Calculated properties

[GAM] Ti3Nb4N7 [R-3m], at 6 GPa: computed Eg = 0.0 eV
[MACE-MPA-0 (machine-learned potential)] TiNi4In3 [No. 139]: Voigt–Reuss–Hill shear modulus = 39.96 GPa, Young's modulus (Voigt–Reuss–Hill average) = 108.3 GPa, elastic stiffness coefficient c11 = 203.7 GPa, elastic stiffness coefficient c12 = 59.93 GPa, elastic stiffness coefficient c13 = 109.3 GPa, elastic stiffness coefficient c33 = 153.9 GPa
[r²SCAN] MgCu2SnTe4 [No. 38]: mass density = 5.395 g cm⁻³, avg. NN distance rNN = 2.623 Å, cell length a = 4.423 Å, length of lattice vector b = 8.767 Å, c = 12.39 Å, average Sn-site bond length (4 nearest neighbors) = 2.861 Å
[GFN1-xTB (tight binding)] Ge3Si2C [No. 8], -1% biaxial strain in the (001) plane: DOS within ~0.2 eV of EF = 0.048 states/eV per atom, E(ε) − E(0) = 2.206 meV atom⁻¹, direction-averaged in-plane stress σip (positive for tension) = -1.822 GPa
[PET-MAD-S 1.6+D3(BJ) (machine-learned potential)] C10H18Br2N4Te2Sn [P-1]: formation energy from the elements = -0.1 eV/atom
[HSE] MnCr2PbSe6 [No. 146] (remark: doubtful: it includes the strain energy of another functional's geometry): formation energy from the elements = -0.6 eV/atom
[GGA-PBEsol] Cu7Cd [Fm-3m], +0.75% uniaxial strain along [001]: computed Eg = 0.0 eV
[r²SCAN] Cu2BiSbS2F4 [No. 38]: direction-averaged hole mass mh (harmonic mean) = 2.621 m_e, median energy of optical transitions = 5.567 eV
[r²SCAN] TiTaSi [No. 139]: average volume per atom = 17 Å³/atom
[optB88-vdW] TiNi2Pt [P4/mmm], -1.5% biaxial strain in the (001) plane: average Fermi velocity = 2.758 10⁵ m/s
[r²SCAN] Ta5AgIn4 [P4/mmm]: average volume per atom = 19 Å³/atom
[SCAN+rVV10] TaMoSi3C5 [No. 156]: formation energy from the elements = 0.0 eV/atom
[DFT-LDA] AlMnPd6 [No. 123]: DOS within ~0.2 eV of EF = 0.845 states/eV per atom, degree of spin polarisation around EF = 4.29 %, highest spin moment of any atom = 3.540 μ_B
[r²SCAN] Ru4Cu3Al3 [Cm], +0.8% biaxial strain in the (001) plane: computed Eg = 0.0 eV
[r²SCAN] rock-salt indium arsenide [No. 225] (remark: without LO-TO splitting): top zone-centre optical mode = 114 cm⁻¹ [experimental value: InAs (zinc blende, F-43m): highest zone-centre phonon = 217.3 cm⁻¹ (300 K, Raman)]
[MEAM (force field)] TiNi2Al [Fm-3m], +1.6% biaxial strain in the (001) plane, other dimensions held: E(ε) − E(0) = 6.321 meV atom⁻¹, direction-averaged in-plane stress σip (positive for tension) = 4.945 GPa
[EAM (force field)] MoPt5Cu4 [No. 123], +2% biaxial strain in the (001) plane, other dimensions held: E(ε) − E(0) = 13.52 meV atom⁻¹, direction-averaged in-plane stress σip (positive for tension) = 7.760 GPa
[MACE-MPA-0 (machine-learned potential)] Ti2AuAg [I4/mmm]: average volume per atom = 17 Å³/atom
[rev-vdW-DF2] W4Ru2CoCu [No. 38] (remark: doubtful: it includes the strain energy of another functional's geometry): formation energy from the elements = 0.1 eV/atom
[r²SCAN] Ba4Co [No. 221]: formation energy from the elements = 0.3 eV/atom
[HSE] pyrochlore Y2V2O7, at 6 GPa: net magnetization = 0.2 Bohr magnetons per atom
[PET-OMat-S+D3(BJ) (machine-learned potential)] La2S2Se [No. 166]: elastic stiffness coefficient c44 = 39.72 GPa, VRH Poisson's ratio = 0.217
[HSE12s] Mn5B2 [No. 15], +2% uniaxial strain along [010] (remark: doubtful: the result may owe much to the strain of another method's geometry): net magnetization = 2.3 Bohr magnetons per atom
[r²SCAN] Mn2CrGeS6 [No. 146], +3% uniaxial strain along [0001]: DOS within ~0.2 eV of EF = 0.200 states/eV per atom, degree of spin polarisation around EF = 48.54 %, highest spin moment of any atom = 3.632 μ_B
[r²SCAN] Mg3La3NiPd2 [P-62m], +2% biaxial strain in the (10-10) plane: DOS within ~0.2 eV of EF = 0.745 states/eV per atom, E(ε) − E(0) = 4.083 meV atom⁻¹, direction-averaged in-plane stress σip (positive for tension) = 1.387 GPa
[WC] Hf6Co4Cu5Au [No. 38]: DOS within ~0.4 eV of EF = 0.720 states/eV per atom
[GGA-PBEsol] TiCo4Al3 [No. 139], at 9 GPa: DOS within ~0.2 eV of EF = 0.703 states/eV per atom, degree of spin polarisation around EF = 23.98 %, highest spin moment of any atom = 0.157 μ_B
[PET-OMAD-S (machine-learned potential)] Ag2CdSnSSe3 [No. 38]: polycrystalline transverse sound velocity = 1.407 km/s, Debye temperature derived from elastic moduli = 159.1 K
[MACE-MPA-0 (machine-learned potential)] Co7Ni5 [No. 25]: lowest zone-center optical phonon frequency (negative if imaginary) = 109.1 cm⁻¹
[GGA-PBEsol] Nb5Ir [No. 65], at 4 GPa: average volume per atom = 16 Å³/atom
[rev-vdW-DF2] Sn2GeSe6 [No. 164] (remark: without LO-TO splitting): top zone-centre optical mode = 257 cm⁻¹
[PBEsol+SOC] CsMnC3N3 [No. 225], -0.75% uniaxial strain along [111]: net magnetization = 0.1 Bohr magnetons per atom